- MnBiInTe4 in R3m: PBE+D3(BJ) net magnetization 0.66 μB/atom
- KNaNiF6 in F-43m: PBE+U V/N 14.2 Å³/atom
- EuPd2Si2 in I4/mmm, (100) surface, 4.2 Å film: PBEsol net magnetization 1.39 μB/atom
- CaF2-type cobalt disilicide (111), 12.3 Å film: LDA work function φ 5.17 eV; vs observed: CoSi2 (Fm-3m): work function = 4.55 eV (polycrystal)
- strontium nitride chloride in R-3m, N-site O, 1 in 7: MACE-MPA-0 (machine-learned potential) substitution energy -3.28 eV
- ScTaGe4 (110) in F222, 4.4 Å film: MACE-MPA-0 (machine-learned potential) surface energy 1.12 J/m2
- Ta2NbCo8Al in C2/m: RPBE (remark: doubtful: it includes the strain energy of another functional's geometry) ΔEf -0.23 eV per atom
- Fe3NiP2 (100) in Pmn21, 3.5 Å film: PBEsol net magnetization 1.05 μB/atom
- ordered Sc0.75In0.25N in R-3m, neutral vacancy on the N sublattice (next to 3 In and 3 Sc), 32-atom cell, from the pure elements: PBEsol defect formation energy 2.04 eV
- Sb2STe2, atomically thin sheet: revPBE (remark: doubtful) ionization energy 5.61 eV
- Al6As2PSb3 (010) in Cm, 18.7 Å film: HSE06 theoretical band-gap energy 1.06 eV
- lautite (CuAsS) in Pnma: PET-OMAD-S (machine-learned potential) ΔEf -0.19 eV per atom; vs observed: formation enthalpy = -64.11 kJ/mol, or -0.2215 eV/atom (298 K, EMF with Cu+ solid electrolyte)
- ordered Ge0.375Si0.625 in Pm, Si-site Al (site 5 of 5), 1 in 20: revPBE (remark: doubtful: it includes the strain energy of another functional's geometry) substitution energy 0.54 eV
- MgCd2Se3 (10-10) in P63mc, 7.5 Å film: HSE06@PBE ionization energy 6.41 eV
- FeB-type zirconium monogermanide (100), 3.5 Å film: PBEsol surface energy 2.21 J/m2
- WSiC2 (11-20) in P63mc, 4.6 Å film: PET-MAD-S 1.6 (machine-learned potential) surface energy 2.25 J/m2
- SrAg2 in Imma, (110) surface, 4.0 Å film: PBEsol density of electronic states g(E) within roughly 0.2 eV on either side of the Fermi level 0.370 states/eV per atom
- Si2GeO6 in C2: PBE V/N 13.6 Å³/atom
- Ti3NbCN3 in R3m, neutral N on the C site, 32-atom cell, from the pure elements: MACE-MPA-0 (machine-learned potential) defect formation energy -1.41 eV
- BiSbSeTe2 in R3m: PBE+D3(BJ) (remark: doubtful: the gap is so narrow that the bands may be inverted) hole effective mass (harmonic mean over directions) 0.072 m_0
- WMo3Se4Te4 in P3m1: PBE+D3(BJ) a 3.385 Å, lattice parameter c 26.45 Å
- RuNi2Si6 in I4/mmm: PBE elastic constant C33 197.1 GPa, elastic constant C44 73.10 GPa, Voigt-Reuss-Hill Poisson ratio ν_VRH 0.363, longitudinal sound speed in the polycrystalline material 6.487 km s⁻¹, transverse acoustic velocity vT in polycrystalline form 3.006 km s⁻¹, θD from the mean sound velocity 418.5 K
- delta-TiH2 in Fm-3m, (111) surface, 23.0 Å film: LDA density of electronic states g(E) within roughly 0.2 eV on either side of the Fermi level 0.667 states/eV per atom
- W2MoSi6 in Fmmm: PBEsol a 4.527 Å, unit cell dimension b 7.820 Å, lattice parameter c 13.58 Å